- Si2Y (space group P6/mmm), +3.6% uniaxial deformation along [1-100], cell otherwise fixed: SevenNet-0 (machine-learned potential) (remark: without LO-TO splitting) top optical phonon 273 cm-1
- In3O6Sc (space group R-3), constrained to the Y3ScO6 lattice: r2SCAN meta-GGA (remark: without LO-TO splitting) top optical phonon 585 cm-1
- CoRh7 (space group Fm-3m): r2SCAN meta-GGA (remark: not the ground state; without LO-TO splitting) top optical phonon 252 cm-1
- MgAgZn2 (space group I4/mmm): r2SCAN meta-GGA (remark: without LO-TO splitting) top optical phonon 252 cm-1
- BrI (space group Cmcm): optB86b-vdW (remark: doubtful: it relaxed to a cell whose proportions differ from the given one's by over 8%; without LO-TO splitting) top optical phonon 179 cm-1
- Ag2In2Se3S (space group Pm): PET-OMat-S (machine-learned potential) (remark: without LO-TO splitting) top optical phonon 316 cm-1
- Fe3O4 (space group Fd-3m): DFT (PBEsol) (remark: doubtful: the run may have ended in a false, metastable or unconverged electronic or spin state; without LO-TO splitting) top optical phonon 625 cm-1; vs measured: highest zone-centre phonon 670 cm⁻¹ (cubic spinel (above Verwey transition), single crystal, 150 K, polarized Raman scattering)
- full-Heusler AlCo2Fe, [111] axis strained uniaxially by +0.75%: r2SCAN meta-GGA (remark: without LO-TO splitting) top optical phonon 363 cm-1
- Mn3Sn2Ti6Tl (space group Cmmm): DFT (PBEsol) (remark: without LO-TO splitting) top optical phonon 303 cm-1
- ordered W0.25Mo0.75Se2 (space group P-6m2): PET-OMAD-S+D3(BJ) (machine-learned potential) (remark: without LO-TO splitting) top optical phonon 358 cm-1
- AlHgSeTe3Tl (space group P1): HSEsol (remark: without LO-TO splitting) top optical phonon 351 cm-1
- MgVO3 (space group Cmcm), +0.8% biaxial strain in the (100) plane: DFT (PBEsol) (remark: without LO-TO splitting) top optical phonon 967 cm-1
- Al2BP2As (space group P3m1), -1.5% biaxial strain in the (10-10) plane: DFT (PBEsol) (remark: without LO-TO splitting) top optical phonon 713 cm-1
- TaNbV3 (space group Cm), at 6 GPa: r2SCAN meta-GGA (remark: without LO-TO splitting) top optical phonon 238 cm-1
- CuPdV6 (space group Pm-3): SevenNet-0 (machine-learned potential) (remark: without LO-TO splitting) top optical phonon 239 cm-1
- GeSi4Sn (space group I-4m2), [110]–[001] shear strain: +2.4%: DFT (PBEsol) (remark: without LO-TO splitting) top optical phonon 462 cm-1